WZ GaAs, (10-10) slab, film 13.9 angstroms in thickness
functional: DFT (PBEsol)
γ_surf: 0.6 J m⁻²
expt.: GaAs (F-43m): surface energy = 0.76 J/m² (single crystal, (110) face, double cantilever beam)

Ge2Sb2Te5 (space group Cm), (010) surface, 9.0 Å film
functional: PBE+rVV10L
workfunction: 4.6 eV
expt.: Ge2Sb2Te5 (metastable rock salt, Fm-3m): work function = 5.1 eV (film, (111) face, laser photoemission)

CrSiTe3 (space group R-3)
functional: HSEsol
remark: doubtful: the step to a band edge, which was taken from another method's bands, may not hold here
calculated bandgap: 0.9 eV
expt.: band gap = 0.4 eV (layered rhombohedral R-3, single crystal, 300 K, UV-visible absorption)

NbLiN2 (space group R-3m)
functional: DFT (PBEsol)
unit cell dimension a: 3.066 Å
unit-cell edge length c: 15.02 Å
theoretical density: 5.209 g/cm³
mean nearest-neighbor separation: 2.129 Å
average distance d_avg from Li to the 6 nearest atoms: 2.255 Å

pyrite PdSe2, (100) slab, film 9.3 angstroms in thickness
functional: DFT-LDA
density of electronic states g(E) within roughly 0.2 eV on either side of the Fermi level: 0.413 states/eV per atom

B2 AlCo, Mo_Al, site fraction 1/16
functional: DFT (PBEsol)
total magnetization of the cell: 2.653 μ_B
highest spin magnetic moment among all atomic sites: 0.192 μ_B

antifluorite Na2Se (space group Fm-3m), (110) surface, 14.5 Å film
functional: DFT (PBE)
γ_surf: 0.3 J m⁻²

hexagonal CdSe, (10-10) slab, film 7.4 angstroms in thickness
functional: DFT (PBEsol)
mean nearest-neighbor separation: 2.566 Å
z_max − z_min of the slab's atomic positions: 5.516 Å
min. internuclear distance: 2.525 Å

ordered SnS1.25Se0.75 (space group Cm)
functional: DFT (PBE)
calculated largest energy gap near the Fermi level: 0.585 eV
calculated gap between the highest occupied and lowest unoccupied levels: 0.585 eV
expt.: SnS1.25Se0.75 (alloy, P-3m1): optical gap = 1.71 eV (300 K, piezoreflectance)

W3Ag (space group Cmmm)
functional: DFT (PBE)
density of electronic states g(E) within roughly 0.2 eV on either side of the Fermi level: 0.603 states/eV per atom
mean carrier speed at the Fermi energy: 5.439 10⁵ m/s

ZrHf2S3Se3 (space group P3m1), Nb_Hf (site 2 of 2), 12.5% Nb-doped
functional: PBE+D3(BJ)
total magnetization of the cell: 0.999 μ_B
highest spin magnetic moment among all atomic sites: 0.534 μ_B

AlGaP2 (space group P3m1), neutral Ga vacancy (site 2 of 2), 32-atom cell, from the pure elements
functional: PBE+D3
remark: doubtful: it includes the strain energy of another functional's geometry
E_form: 4.3 eV

hcp Fe
functional: DFT (PBE)
remark: doubtful
density of electronic states g(E) within roughly 0.2 eV on either side of the Fermi level: 1.254 states/eV per atom
mean carrier speed at the Fermi energy: 3.620 10⁵ m/s

Hf2TiO6 (space group C222), Ag_Hf, 12.5% Ag-doped
functional: PW91+U
total magnetization of the cell: 0.996 μ_B
highest spin magnetic moment among all atomic sites: 0.166 μ_B

C49 ZrSi2, (001) slab, film 7.3 angstroms in thickness
functional: DFT (PBEsol)
γ_surf: 1.7 J m⁻²

Al3GaSb2As2 (space group Cmm2)
functional: PET-OMAD-S (machine-learned potential)
mean atomic volume: 26 A^3/atom